First-principles data

According to MGGAC, Hf4NbFe5 (P4/mmm) (ferromagnetic) has a theoretical VBM–CBM gap of 0.00 eV.

According to r2SCAN, BeSnZnSe3 (P3m1) (remark: doubtful: it relaxed to a cell whose proportions differ from the given one's by over 8%) has a theoretical VBM–CBM gap of 1.31 eV.

According to M05-2X, C52H62Si2 (P-1) has a theoretical VBM–CBM gap of 2.50 eV.

At the CAM-B3LYP level, beta-PbO (Pbcm) (-0.8% uniaxial strain along [001]) shows a theoretical VBM–CBM gap of 5.89 eV. Measurements on unstrained PbO (orthorhombic beta, Pbcm) find a band gap of 2.5 eV.

At the HSE06 level, Mn2GeBr6 (C2/m) shows a theoretical VBM–CBM gap of 3.62 eV.

According to HSE06, Au2ZnIn3 (Pn-3m) (at the lattice parameters of Au2Al3Zn) has a theoretical VBM–CBM gap of 0.00 eV.

At the HSE06 level, Y3Co2Sn3 (C2/m) shows a theoretical VBM–CBM gap of 0.00 eV.

According to HSE06+D3(BJ), Hf2Sn3S4Se6 (P3m1) (ε_biax = -0.75% in the (0001) plane) has a theoretical VBM–CBM gap of 1.05 eV.

At the PBEsol level, Ni6CuAgGa4 (I4/mmm) (+2% biaxial strain in the (100) plane) shows a theoretical VBM–CBM gap of 0.00 eV.

According to r²SCAN50+SOC, KLiCdO2 (C2/m) has a theoretical VBM–CBM gap of 5.69 eV.

According to HSE06, K4Li2AlGaP4 (I222) (at 8 GPa) has a theoretical VBM–CBM gap of 2.71 eV.

At the r2SCAN level, SrZrO3 (SZO) (Cmcm) (under +3.6% shear between [100] and [001]) shows a theoretical VBM–CBM gap of 4.02 eV.